Calculated properties

## Hf<sub>2</sub>Sn (I4/mmm, #139)
mBEEF results
heat of formation: -0.36 eV/atom

## Hf<sub>3</sub>Zr<sub>3</sub>TiN<sub>8</sub> (R-3m, #166)
mTASK results
density of states within about 0.4 eV of the Fermi energy: 0.199 states/eV per atom

## Sc<sub>2</sub>ZnO<sub>4</sub> (R3m, #160), sulfur-on-oxygen substitution (site 2 of 4), site fraction 1/16
r²SCAN results
substitution energy: 3.60 eV

## Rb<sub>3</sub>O<sub>4</sub>F(100) surface (I4/mmm, #139), film 10.1 angstroms in thickness
SevenNet-0 (machine-learned potential) results
γ<sub>surf</sub>: 0.26 J/m²

## Sc<sub>5</sub>GeSe<sub>5</sub> (P-1, #2), neutral germanium antisite on the scandium site (site 3 of 3), 33-atom host supercell
r²SCAN results
mean outward displacement of first-shell atoms from the defect site: 0.041 Å
largest displacement of a host atom: 0.103 Å

## MgSn<sub>5</sub>Te<sub>6</sub> (C2/m, #12), bismuth-on-tin substitution (site 2 of 3), site fraction 1/15
PET-MAD-S 1.6 (machine-learned potential) results
substitution energy: 0.27 eV

## Mo<sub>2</sub>Ru<sub>3</sub>Ni (P3m1, #156)
PBEsol results
elastic constant C<sub>33</sub>: 524.8 GPa
elastic constant C<sub>44</sub>: 125.3 GPa
polycrystalline Poisson's ratio ν (Hill average): 0.317
longitudinal wave velocity of the polycrystalline aggregate: 6.354 km s⁻¹
isotropic aggregate V<sub>S</sub>: 3.291 km s⁻¹
elastic Debye temperature θ<sub>D</sub>: 459.6 K

## Li<sub>2</sub>MgZrSe<sub>4</sub> (P2/m, #10)
MACE-MPA-0 (machine-learned potential) results
volume per atom: 21.0 Å^3/atom

## tetragonal platinum(II) sulfide
PBEsol+SOC results
calculated largest E<sub>g</sub> near the Fermi energy: 0.332 eV
calculated energy gap between occupied and unoccupied states: 0.332 eV
experimental value: optical gap 0.8 eV (300 K, direct)

## TaMoN (P4/nmm, #129), iron-on-molybdenum substitution, site fraction 1/8
PBEsol results
length of lattice vector a: 3.050 Å
lattice constant c: 7.710 Å
average nearest-neighbor distance at the doped site: 1.960 Å
ΔV/V (per-atom volumes): -1.498 %

## Nb6FeSn (Pm-3)
r2SCAN+rVV10 results
density of states within about 0.4 eV of the Fermi energy: 0.975 states/eV per atom

## Sr<sub>2</sub>Zn<sub>4</sub>AlGe<sub>3</sub> (P-4m2, #115)
PBEsol results
density of states within about 0.4 eV of the Fermi energy: 0.229 states/eV per atom

## Ti<sub>3</sub>Ni<sub>3</sub>Ge<sub>2</sub>Si(10-10) surface (P-62m, #189), film 5.3 angstroms in thickness
LDA results
density of states within about 0.2 eV of the Fermi energy: 1.287 states/eV per atom

## BaSrAg<sub>2</sub>Zn<sub>2</sub>(11-20) surface (P-3m1, #164), film 9.2 angstroms in thickness
PBEsol results
γ<sub>surf</sub>: 0.71 J/m²

## YNbAsO (P4/nmm, #129), neutral niobium vacancy, 32-atom host supercell
HSE06 results
density of states within about 0.4 eV of the Fermi energy: 0.210 states/eV per atom

## C (Fd-3m)
r²SCAN results
length of lattice vector a: 3.563 Å
crystal density: 3.527 g/cm3
average nearest-neighbor distance: 1.543 Å
mean nearest-neighbour (NN) distance of carbon for a coordination number of 4: 1.543 Å
experimental value: a = 3.567 Å (diffraction), density 3.51 g/cm³ (cubic)

## Ga<sub>4</sub>SiGeTe<sub>2</sub> (I-4, #82)
PBEsol results
B<sub>0</sub>: 55 GPa

## Ti<sub>4</sub>C<sub>3</sub>Bi(11-20) surface (R-3m, #166), film 6.3 angstroms in thickness
mBEEF results
density of states within about 0.2 eV of the Fermi energy: 0.646 states/eV per atom

## RhNi5Cu6 (P2/m), Al substituting for Ni (next to 8 Cu and 4 Ni), 1 in 10
r²SCAN results
substitution energy: -1.63 eV

## GaAlSb<sub>2</sub> (C222, #21), neutral gallium antisite on the aluminum site (site 1 of 2), 24-atom supercell, referenced to the pure elements
HSE06 results
remark: doubtful: it includes the strain energy of another functional's geometry
defect formation enthalpy ΔH<sub>f</sub>: 0.07 eV

## α-tin (Fd-3m, #227), substitutional copper, site fraction 1/32
MACE-MPA-0 (machine-learned potential) results
substitution energy: 0.70 eV

## Fe<sub>6</sub>CoPd<sub>3</sub>Ni<sub>2</sub> (P4mm, #99), copper-on-palladium substitution (site 3 of 3), 8.33% Cu doping
PBEsol results
density of states within about 0.4 eV of the Fermi energy: 0.865 states/eV per atom
spin polarization near E<sub>F</sub>: -52.95 %
net spin magnetisation per cell: 81.69 μB
highest spin magnetic moment among all atomic sites: 2.872 μB

## AuBi<sub>2</sub>Sb(10-10) surface (R-3m, #166), film 6.2 angstroms in thickness
r2SCAN+D4+SOC results
work function: 4.42 eV

## AgTl<sub>3</sub>Te<sub>2</sub> (P2<sub>1</sub>/c, #14)
r2SCAN+rVV10 results
heat of formation: -0.29 eV/atom
experimental value: formation enthalpy -147.3 kJ/mol, or -0.2544 eV/atom (298 K, EMF)

## Ta<sub>3</sub>WMo<sub>2</sub>(101) surface (P4/mmm, #123), film 12.1 angstroms in thickness
SOGGA results
work function: 3.87 eV

## CrPS3Te, Co substituting for Cr in a sheet, 1 in 6
r²SCAN results
ionization potential: 5.97 eV

## Na2Li2NpO5 (Cm)
PBEsol+U results
remark: doubtful
hole effective mass m<sub>h</sub>* harmonically averaged over directions: 2.551 m_e

## Ca<sub>8</sub>Sb<sub>5</sub>Te (I-4, #82), neutral antimony vacancy (site 1 of 2), 28-atom supercell, referenced to the pure elements
r2SCAN+SOC results
remark: doubtful: it includes the strain energy of another functional's geometry
defect formation enthalpy ΔH<sub>f</sub>: 1.77 eV

## NiAgCu3 (Cm)
r²SCAN results
volume per atom: 12.5 Å^3/atom

## MnSe (P4/nmm)
HSEsol results
highest spin magnetic moment among all atomic sites: 4.280 μB

## Sc3Ti2TaN6 (C2/m), neutral Sc-on-Ti antisite, 36-atom cell, from the pure elements
r²SCAN results
defect formation enthalpy ΔH<sub>f</sub>: -0.54 eV

## V<sub>3</sub>W<sub>2</sub>Al (P4/mmm, #123)
PBEsol results
density of states within about 0.2 eV of the Fermi energy: 0.754 states/eV per atom
Voigt–Reuss–Hill shear modulus: 88.28 GPa
E<sub>VRH</sub>: 232.4 GPa
elastic constant C<sub>11</sub>: 360.5 GPa
elastic constant C<sub>12</sub>: 159.4 GPa
elastic constant C<sub>13</sub>: 135.8 GPa